Calculated properties

Formula & Space group & Case & Theory & Remark & Result & experimental value \\
\hline
NiCuAl2 & P2/m & - & PET-OMat-S (machine-learned potential) & - & softest optical mode frequency at q = 0 (negative if unstable) 119.9 cm⁻¹ & - \\
InBN2 & R3m & at 2 GPa & DFT-PBE & - & volume 10.6 Å^3/atom & - \\
8H-ZnS & P6$_3$mc & - & SevenNet-l3i5 (machine-learned potential) & - & volume 20.2 Å^3/atom & volume 19.71 Å³/atom (8-layer polytype, diffraction) \\
CoCu & P-6m2 & +2.25% biaxial strain in the (10-10) plane & MACE-MPA-0 (machine-learned potential) & - & volume 11.7 Å^3/atom & - \\
cubic ZrCaO$_3$ & Pm-3m & - & HSE06@PBE & - & theoretical energy band gap 5.26 eV & - \\
GaIn$_3$Te$_4$ & - & nanosheet, ε$_{biax}$ = -3% in plane & PET-OMAD-S+D3(BJ) (machine-learned potential) & - & ΔE vs. the undeformed cell 13.38 meV/atom; average in-plane stress (tensile positive) -2.021 N/m & - \\
AuCu3-type Sn$_3$Th & - & under biaxial strain of -1% in the (001) plane & rSCAN & doubtful & average Fermi velocity 5.941 10⁵ m/s & - \\
cubic Zn$_5$Hg$_6$Ni$_2$ & I-43m & - & DFT-PBE & - & a 9.714 Å & - \\
WTi3O8 & P2/m & +0.75% shear strain between [010] and [001] & DFT-PBEsol & - & ΔE vs. the undeformed cell 0.207 meV/atom; shearing stress (τ) 0.828 GPa & - \\
h-BN & - & - & rev-vdW-DF2 & - & volume 9.0 Å^3/atom & volume 9.04 Å³/atom (diffraction) \\
collinsite (MgCa$_2$H$_4$P$_2$O$_{10}$) & - & under biaxial strain of +2% in the (001) plane & DFT-r2SCAN & doubtful & directional harmonic mean hole mass ⟨1/m$_h$*⟩⁻¹ 3.106 mₑ & - \\
zinc-blende AlAs & F-43m & -1% biaxial strain in the (001) plane & GW (G₀W₀@LDA) & - & theoretical E$_g$^dir 2.631 eV & unstrained AlAs (zinc blende, F-43m): smallest direct gap 2.9 eV (photoresponse of surface barrier contact) \\
tetragonal Au$_3$Pd$_2$ & P4/mmm & - & DFT (LDA) & - & E$_{form}$ -0.05 eV/atom & - \\
Zr4MoC5 & R-3m & +0.8% uniaxial strain along [0001] & DFT-PBEsol & - & average DOS within approximately ±0.2 eV of the Fermi level 0.245 states/eV per atom; ΔE vs. the undeformed cell 0.870 meV/atom; uniaxial stress (tension positive) 3.066 GPa & - \\
trigonal ZrTiS$_4$ & P-3m1 & - & r2SCAN+D3(BJ) & - & mass per unit volume 3.542 g/cc; nearest-neighbor distance averaged over all atoms 2.494 Å; a 3.548 Å; lattice parameter c 22.99 Å; average Ti-site bond length (6 nearest neighbors) 2.451 Å & - \\
monoclinic VNiNa$_2$O$_4$ & C2/m & - & SevenNet-0 (machine-learned potential) & - & softest optical mode frequency at q = 0 (negative if unstable) 110.5 cm⁻¹ & - \\